compound  symmetry  case  lab value  functional  remark  calculated bandgap [eV]
orthorhombic Li$_2$AgSb  Cmcm, #63  -  -  HSE06@PBE  -  0.58
trigonal Mg$_2$CdZn$_3$Se$_6$  P3m1, #156  -  -  mBJ  -  2.54
trigonal Sc$_2$YLuO$_6$  P3m1, #156  -  -  r2SCAN+rVV10  -  4.15
Ca2Pd2Ge  Fdd2  +0.5% biaxial strain in the (100) plane  -  DFT-PBE  -  0.00
MgCd4Te5  Imm2  +2.4% biaxial strain in the (010) plane  -  DFT-PBE  -  0.67
monoclinic SnHgSe$_2$  Cm, #8  -  -  DFT (LDA)  -  0.00
cubic ZnS  -  -0.75% uniaxial strain along [111]  unstrained ZnS (β, F-43m): band gap 3.6 eV (0 K)  HSE06@PBE  -  3.38
cubic BaTiO$_3$  -  -  band gap 3.41 eV (thermal gap from high-temperature equilibrium conductivity (above 600 C), conductivity minimum vs PO2)  GW (G₀W₀@PBEsol)  -  3.08
TaMoSe4  -  sheet  -  DFT-r2SCAN  -  0.00
Pb2HfSnO6  P4/mmm  -  -  DFT-PBE  -  2.51
orthorhombic K$_2$TeOF$_4$  Cmcm, #63  -  -  HSE06@PBE  -  6.53
monoclinic ordered Mg$_{0.25}$Cd$_{0.5}$Zn$_{0.25}$Te  Pm, #6  at 1.5 GPa  -  AM05  -  1.06
PbO  -  sheet, +2% uniaxial strain along a shortest lattice vector, other dimensions held  -  DFT-PBE  -  2.39
hexagonal MoP  P-6m2, #187  +0.8% uniaxial strain along [0001]  unstrained MoP (P-6m2): band gap 0 eV (a metal, no gap)  DFT-r2SCAN  -  0.00
Ga3AlN2P2  Cm  -1.6% uniaxial strain along [010]  -  DFT-PBEsol  -  0.00
Ti3C2F  P-4m2  -  -  WC  -  0.00
cubic FeNi$_2$O$_4$  Fd-3m, #227  -1.5% biaxial strain in the (001) plane  -  LDA (VWN)  doubtful  0.00
monoclinic ScVMo$_2$  P2/m, #10  -1.5% biaxial strain in the (010) plane  -  DFT (LDA)  -  0.00
rhombohedral Al$_2$O$_3$  R3m, #160  -  Al2O3 (α (corundum), R-3c): band gap 9.0 eV (approximate value)  HSE06@PBE  -  5.76
orthorhombic MgHfTiO$_5$  Amm2, #38  -  -  DFT-r2SCAN  -  3.51
orthorhombic ZrTi$_2$N$_3$  Immm, #71  +1% biaxial strain in the (010) plane  -  DFT-PBE  -  0.00
BiSbTe$_3$  -  freestanding sheet, +1.5% uniaxial strain in its plane, at right angles to a shortest lattice vector, other dimensions held  -  HSE06@PBE  -  1.12
cubic TiPtSi  F-43m, #216  -  -  GW (G₀W₀@PBEsol)  -  1.31
tetragonal ordered Hf$_{0.5}$Zr$_{0.5}$S$_2$  I-4m2, #119  -  -  rev-vdW-DF2  -  0.18
monoclinic ordered AlSe$_{0.75}$S$_{0.25}$  Cm, #8  on the lattice of Ga4Se3S  -  rev-vdW-DF2  -  1.03
AgCuSe  Cmcm  +1.8% shear strain between [001] and [100]  -  PBEsol0  -  1.27
trigonal InGaNAs  P3m1, #156  +2% biaxial strain in the (0001) plane  -  PW91  -  0.00
SrPbTi2O6  P4/mmm  -1% biaxial strain in the (001) plane  Pb0.5Sr0.5TiO3 (alloy): optical gap 3.55 eV (film)  DFT (LDA)  -  1.79
tetragonal CdSnO$_2$  P4/nmm, #129  -  -  HSEsol  -  1.38
orthorhombic ordered Cd$_{0.25}$Zn$_{0.75}$O  Imm2, #44  on the lattice of MgZn3O4  Cd0.25Zn0.75O (alloy, P63mc): band gap 2.46 eV (film, near-band-edge luminescence)  DFT-PBEsol  -  0.31
monoclinic ordered Ga$_{0.5}$Al$_{0.5}$Sb  Cm, #8  +2.4% uniaxial strain along [100]  -  HSE06@PBE  -  1.12
BiAsN2F2  C2/c  -  -  PBE+D3(BJ)  doubtful: the k-points may have missed a band edge, or a crossing of bands  2.17